Simulation summary

compound & symmetry & case & functional & remark & result & measured \\
\hline
SnPb$_4$Se$_2$Te$_3$ & Cm, #8 & - & HSE06 hybrid DFT & - & theoretical widest gap near the Fermi level 0.914 eV; theoretical gap between filled and empty levels 0.914 eV & - \\
ZrSiO4 & I41/amd & Pd substituting for Si, 1 in 6 & B1WC & - & theoretical widest gap near the Fermi level 2.563 eV; theoretical gap between filled and empty levels 2.139 eV & undoped ZrSiO4 (body-centred tetragonal, I41/amd): band gap = 6.5 eV (approximate experimental value) \\
SrP4 & P21/c & neutral P vacancy (3-fold site), 30-atom cell & DSH & - & theoretical widest gap near the Fermi level 1.225 eV; theoretical gap between filled and empty levels 1.225 eV; net spin moment of the cell 1 μB; largest spin moment on one atom 0.235 μB & - \\
FeNaK$_2$O$_3$ & Cmme, #67 & - & r2SCAN meta-GGA & - & theoretical widest gap near the Fermi level 2.611 eV; theoretical gap between filled and empty levels 2.611 eV & - \\
Ta$_2$SrBa$_3$O$_9$ & P$\bar{3}$m1, #164 & Re incorporated on the Ta sublattice, 1 in 4 & LC-ωPBE & doubtful: the moment doesn't fit the electron count, so bands are partly filled on this k-mesh & theoretical widest gap near the Fermi level 2.875 eV; theoretical gap between filled and empty levels 0.000 eV; net spin moment of the cell 1 μB; largest spin moment on one atom 0.907 μB & - \\
rhombohedral double perovskite TaBiBa$_2$O$_6$ & - & Sr incorporated on the Ta sublattice, 1 in 4 & HSE06 hybrid DFT & - & theoretical widest gap near the Fermi level 1.361 eV; theoretical gap between filled and empty levels 0.617 eV; net spin moment of the cell 3 μB; largest spin moment on one atom 0.311 μB & TaBiBa2O6 (R-3): band gap = 3.2 eV (film, 40 nm, optical absorption) \\
AlGa$_2$In$_3$N$_6$ & P2, #3 & neutral missing N atom (next to 1 Al, 1 Ga and 2 In), 24-atom cell & DFT (PBEsol) & doubtful: it relaxed to a cell whose proportions differ from the given one's by over 8% & theoretical widest gap near the Fermi level 1.425 eV; theoretical gap between filled and empty levels 0.000 eV & - \\
Sn$_2$HfSiO$_8$ & I$\bar{4}$m2, #119 & neutral missing Hf atom, 48-atom cell & HSE06 hybrid DFT & - & theoretical widest gap near the Fermi level 2.237 eV; theoretical gap between filled and empty levels 0.000 eV; net spin moment of the cell 4 μB; largest spin moment on one atom 0.461 μB & - \\
InScYN$_3$ & Imm2, #44 & neutral missing In atom, 30-atom cell & HSEsol & doubtful: the moment doesn't fit the electron count, so bands are partly filled on this k-mesh & theoretical widest gap near the Fermi level 1.658 eV; theoretical gap between filled and empty levels 0.000 eV; net spin moment of the cell 2.011 μB; largest spin moment on one atom 0.394 μB & - \\
In7AlSb8 & P1 & - & HSE06 hybrid DFT & - & theoretical widest gap near the Fermi level 0.487 eV; theoretical gap between filled and empty levels 0.487 eV & - \\
Sc$_7$YN$_8$ & P4/mmm, #123 & O incorporated on the N sublattice (site 2 of 5), 6.25% O & r2SCAN+rVV10 & doubtful & theoretical widest gap near the Fermi level 0.276 eV & - \\
rock-salt InN & Fm-3m & - & HSE06 hybrid DFT & - & theoretical widest gap near the Fermi level 0.978 eV; theoretical gap between filled and empty levels 0.978 eV & InN (phase not stated): band gap = 0.7 eV (approximate, revised value) \\
Al$_2$Ga$_3$InP$_6$ & Pmm2, #25 & Zn incorporated on the Al sublattice (site 1 of 2), 1 in 4 & DFT (PBEsol) & - & theoretical widest gap near the Fermi level 1.127 eV; theoretical gap between filled and empty levels 0.000 eV & - \\
Ag$_2$LiRbBr$_4$ & I222, #23 & neutral missing Br atom, 32-atom cell & DFT-LDA & - & theoretical widest gap near the Fermi level 1.133 eV; theoretical gap between filled and empty levels 0.000 eV & - \\
NiO & R$\bar{3}$m, #166 & - & DD-RSH-CAM & - & theoretical widest gap near the Fermi level 4.719 eV; theoretical gap between filled and empty levels 4.719 eV; largest spin moment on one atom 1.802 μB & band gap = 4.0 eV (powder, O K-edge x-ray emission and absorption), ordered moment = 1.94 μB (for Ni, 2 K, neutron powder diffraction) \\
AlGaBaS$_4$ & P4/nbm, #125 & neutral Ga on the Al site, 28-atom cell & DD-RSH-CAM & - & theoretical widest gap near the Fermi level 4.696 eV; theoretical gap between filled and empty levels 4.696 eV & - \\